C12H10O4S2 (P-1): calculated and measured properties

Volume
- lab: 10.84 Å³/atom (296 K, diffraction)
- calculated, r2SCAN+rVV10: 10.08 Å³/atom